Computed values

Task: estimate the r2SCAN result for Co16PtSi15 (Fm-3m).
Answer: V/N 10.7 Å³ per atom

Q: What does r²SCAN+rVV10 give for Ag2 Se1 Si1 Te2 (Imm2)?
A: The E_form is -0.08 eV per atom.

Q: What does r²SCAN+rVV10 give for Ag1 Ga1 Hg2 Se4 (I-4)?
A: The bulk modulus B0 is 55 GPa.

Q: What does PBEsol give for the C1 Fe2 Si1 Th1 (1 1 0) surface (Cmcm) (spin-paired calculation)?
A: The γ_surf is 2.39 J m-2.

Task: estimate the r2SCAN result for B1 Ge16 Ni8 (P1) (spin-paired calculation).
Answer: ρ 7.35 g cm⁻³, cohesive energy per atom 4.22 eV per atom and density of states at the Fermi level 0.311 per eV per atom

When GeS (Pnma) is measured, the volume is 20.54 Å³/atom (diffraction).
Q: What does optB88-vdW give for orthorhombic GeS (Pnma)?
A: The V/N is 21.7 Å³ per atom.

Q: What does PBE0 give for B2 Ca1 O6 Zr1 (R-3)?
A: The E_form is -3.06 eV per atom.

Q: What does r2SCAN give for Ba2 Bi1 In1 O6 (Fm-3m)?
A: The bulk modulus B0 is 132 GPa.

Task: estimate the r2SCAN result for Al2 O8 Sr4 (P21/c).
Answer: net magnetization 0.00 μB/atom

Task: estimate the r²SCAN, against HSE06's band edges result for a Mg dopant on a P site (Mg_P) in β-CdP2 (P43212).
Answer: position of the defect's donor level below E_CBM 1.17 eV, acceptor level above the VBM 1.31 eV, deepest defect level measured from the nearest band edge 0.97 eV, defect emission peak energy 0.94 eV and classical capture barrier 0.96 eV

Q: What does r2SCAN give for Ge1 O5 Sr1 Ti1 (P21/c)?
A: The calculated bandgap energy is 3.37 eV.

Task: estimate the r2SCAN result for a neutral In-site vacancy (V_In) in In1 Pd3 Sc4 (R-3m) (In-rich chemical potentials).
Answer: formation enthalpy 1.70 eV